DFT results

Compound  Space group  System  Method  Remark  Cell volume per atom [A^3/atom]  measured
δ′-Ti2N  I41/amd  at 2.5 GPa  DFT (PBE)  -  12.6  Ti2N (I41/amd) at ambient pressure: volume = 12.58 Å³/atom (diffraction)
monoclinic Li3Co4SbO8  C2/m  -  PBE+U  -  9.8  -
Sc7AlN8  Fmm2  -  DFT (PBEsol)  -  12.7  -
hexagonal HfMn2  P6_3/mmc  -  DFT-LDA  -  13.1  volume = 14.79 Å³/atom (diffraction)
orthorhombic AuAg2Sn3  Cmmm  -  DFT-LDA  -  20.4  -
RuFe4B2Si  I4/mcm  -  DFT (PBE)  -  10.2  -
trigonal NbMo2  P-3m1  -  PET-OMat-S (machine-learned potential)  -  16.5  -
hexagonal GdCu5  P6/mmm  -  DFT (PBEsol)  -  14.4  volume = 14.96 Å³/atom (diffraction)
TaCu  P-6m2  -  EAM (force field)  -  14.3  -
rhombohedral InGa6Sb7  R3m  uniaxial strain ∥ [11-20]: -1%  DFT (PBE)  -  30.8  -
rhombohedral NaDyS2  R-3m  -  DFT (PBE)  -  23.0  -
CuPt-ordered In0.5Ga0.5As  R3m  biaxially strained by +2.4% in the (0001) plane  DFT (PBEsol)  -  26.4  -
monoclinic ordered InSe0.875S0.125  Cm  -  MACE-MPA-0+D3(BJ) (machine-learned potential)  -  29.8  -
monoclinic ordered Hf0.5Ti0.5NbO4  Pm  -  DFT (r2SCAN)  -  11.6  -
trigonal ordered In0.5Ga0.5P  P3m1  uniaxial strain ∥ [11-20]: +1%  PET-OMat-S (machine-learned potential)  -  23.8  -
wurtzite cadmium selenide  -  -  DFT (r2SCAN)  -  28.9  volume = 28.05 Å³/atom (diffraction)
rhombohedral Bi2RuFeO6  R3  uniaxial strain ∥ [0001]: -1.6%  DFT (PBEsol)  doubtful  12.0  -
rhombohedral Ca3Ni2O6  R-3c  -  PBE+U  -  11.5  -
Sn2Si3  Imm2  -  DFT (PBE)  -  26.2  -
rhombohedral ordered PbSe0.25Te0.75  R-3m  -  PET-OMAD-S (machine-learned potential)  -  32.1  -
cubic strontium fluoride  Fm-3m  -  DFT (PBE)  -  17.1  volume = 16.26 Å³/atom (diffraction)
Ga2NP  P-3m1  -  rVV10  -  18.2  -
rhombohedral In7Te10  R32  biaxially strained by +2.4% in the (11-20) plane  DFT (PBEsol)  -  36.5  unstrained In7Te10 (R32): volume = 35.52 Å³/atom (diffraction)
SrZrO3  Pnma  +0.75% uniaxial strain along [010]  PET-OMat-S+D3(BJ) (machine-learned potential)  -  13.9  unstrained SrZrO3 (Pnma): volume = 13.79 Å³/atom (diffraction)
tetragonal ordered InAs0.5Sb0.5  P-4m2  -  DFT (PBEsol)  -  31.3  -
tetragonal Cs2SnPbI6  P4/m  -  DFT (PBE)  -  49.9  -
orthorhombic Ti2VMn2Zn3  Amm2  biaxially strained by +2% in the (001) plane  DFT (PBEsol)  doubtful  13.7  -
HfZrSnS6  P3m1  -  PBE+D3(BJ)  -  21.9  -
trigonal ordered Cd0.5Hg0.5Se  P3m1  -  PET-OMAD-S (machine-learned potential)  -  28.5  -
α-iron  -  uniaxial strain ∥ [001]: -1.2%  DFT (PBEsol)  -  10.8  unstrained Fe (Im-3m): volume = 11.64 Å³/atom (10 K, diffraction)
NbW2ReS8  Pmm2  -0.8% biaxial strain in the (010) plane  GFN1-xTB (tight binding)  doubtful: it relaxed to a cell whose proportions differ from the given one's by over 8%  16.4  -
trigonal Zn3SSe2  P3m1  -  DFT (PBE)  -  27.5  -